Calculated properties

Calculations on In2Te5 [Cmc21] with PBEsol yield a theoretical energy gap of 0.55 eV.
With PBE0@PBE, we obtain for NbYO4 [P21] a theoretical energy gap of 5.56 eV. When NbYO4 (C2/c) is measured, the optical gap is 4.4 eV (at an unstated temperature, from Tauc plots of transmittance, on a single crystal).
With PBEsol, we obtain for the (0001) face of hexagonal La2O3 (film 12.1 angstroms in thickness) a theoretical energy gap of 4.00 eV. When bulk La2O3 (P-3m1) is measured, the band gap is 5.4 eV (single crystal, optical absorption edge).
Calculations on CdI2-type MgI2 [P-3m1] with PBE0@PBE yield a theoretical energy gap of 5.18 eV.
With PBEsol, we obtain for GaYO3 [R32] a theoretical energy gap of 3.16 eV.
With HSEsol, we obtain for the (11-20) surface of 2H-AgCoO2 [P63/mmc] (5.8 Å film) (remark: doubtful: the step to a band edge, which was taken from another method's bands, may not hold here) a theoretical energy gap of 2.08 eV.
Calculations on the (110) surface of fluorite-type ScH2 [Fm-3m] (10.0 Å film) with WC yield a theoretical energy gap of 0.00 eV.
Calculations on Sn2PbGe3Si4 [Pm] with PBEsol yield a theoretical energy gap of 0.00 eV.
With r²SCAN, we obtain for the (11-20) face of MgCdTe2 [P3m1] (film 4.6 angstroms in thickness) a theoretical energy gap of 3.07 eV.
Calculations on the (110) face of orthorhombic tridymite (SiO2) [C2221] (film 4.4 angstroms in thickness) with PBE yield a theoretical energy gap of 6.26 eV. Measurements on bulk SiO2 (amorphous) find a band gap of 8.8 eV (photoconductivity threshold taken as the gap).
With r²SCAN, we obtain for SnGe2N4 [P21/m] a theoretical energy gap of 1.62 eV.
Calculations on the (111) face of Mg3P2 [Pn-3m] (film 10.4 angstroms in thickness) with PBE+D3 yield a theoretical energy gap of 1.29 eV. When bulk Mg3P2 (Ia-3) is measured, the band gap is 1.6 eV (approximate value).